Computed values

W3MoS8 (space group P-6m2) was studied in GFN1-xTB (tight binding) (remark: doubtful: it relaxed to a cell whose proportions differ from the given one's by over 8%), where its volume equals 17.1 Å³/atom.

Nb3V2N5 (space group R-3m) (P = 2 GPa) was studied in PET-OMat-S (machine-learned potential), where its volume equals 10.1 Å³/atom.

Sc2Te3 (space group R-3m) was studied in PBE+D3(BJ), where its volume equals 28.4 Å³/atom. In experiments on Sc2Te3 (Fddd), the volume is 29.41 Å³/atom (298 K, diffraction).

Within DFT (PBEsol), TiTaSi2 (space group P-6m2) is found to have a volume of 15.1 Å³/atom.

Within WC, scheelite-type NaReO4 is found to have a volume of 13.7 Å³/atom.

ordered GaTe0.5S0.5 (space group Fmmm) was studied in DFT-LDA, where its volume equals 23.3 Å³/atom.

LaAsO4 (space group I41/amd) (at 8 GPa) was studied in PBE+D3(BJ), where its volume equals 14.4 Å³/atom.

Within DFT (r2SCAN), 2H-GaAs is found to have a volume of 22.9 Å³/atom. When GaAs (F-43m) is measured, the volume is 22.59 Å³/atom (diffraction).

Within PET-OMat-S (machine-learned potential), Li4PCl (space group R-3m) (-1.5% biaxial strain in the (0001) plane) is found to have a volume of 17.9 Å³/atom.

Within PET-MAD-S 1.6 (machine-learned potential), ordered Ge0.75Si0.25O2 (space group R-3) is found to have a volume of 8.3 Å³/atom.

Ti3HfCP3 (space group R3m) (uniaxial strain ∥ [0001]: -3%) was studied in DFT (PBE), where its volume equals 14.6 Å³/atom.

In2AlNSb2 (space group I-4m2) was studied in MACE-MPA-0 (machine-learned potential), where its volume equals 26.1 Å³/atom.